formula & space group & case & theory & atomic volume [A^3/atom] & lab value \\
\hline
CsBeAs & P63/mmc & - & r2SCAN meta-GGA & 26.4 & - \\
NiFe$_{3}$Ta$_{2}$ & No. 166 & - & PET-OMat-S (machine-learned potential) & 13.0 & - \\
NbHf$_{2}$C$_{3}$ & No. 164 & uniaxial [0001] strain of +0.8% & r²SCAN+SOC & 12.1 & - \\
Al$_{4}$Ga$_{2}$Sr & No. 65 & - & DFT-LDA & 19.1 & - \\
Zr$_{2}$S & No. 194 & uniaxial [0001] strain of +1.5% & DFT-LDA & 19.4 & - \\
zinc blende beryllium telluride & - & uniaxial [001] strain of +1% & PET-MAD-S 1.6 (machine-learned potential) & 22.8 & - \\
tungsten monosulfide & No. 109 & - & HSE06 hybrid DFT & 14.2 & - \\
In$_{2}$Au & No. 225 & - & DFT (PBEsol) & 23.2 & volume = 22.91 Å³/atom (diffraction) \\
SnZn$_{2}$AuCa & No. 107 & - & rMS-RPBEl & 21.8 & - \\
strontium dialuminate & No. 15 & +2% (001) biaxial strain & r2SCAN meta-GGA & 13.4 & unstrained SrAl4O7 (C2/c): volume = 13.03 Å³/atom (diffraction) \\
VNb$_{5}$CN$_{5}$ & No. 156 & - & DFT (PBEsol) & 10.4 & - \\
V4SnB2Se & P-6m2 & - & PET-MAD-S 1.6 (machine-learned potential) & 13.3 & - \\
ZrGaSe & P4/nmm & - & SevenNet-0 (machine-learned potential) & 19.9 & - \\
C15 TaV2 & Fd-3m & -1.6% biaxial strain in the (111) plane & SCAN+rVV10 & 14.5 & unstrained TaV2 (Fd-3m): volume = 15.29 Å³/atom (diffraction) \\
PtZrSSe$_{3}$ & No. 156 & - & rVV10 & 23.5 & - \\
SnRhSr & No. 129 & - & SevenNet-l3i5 (machine-learned potential) & 27.3 & - \\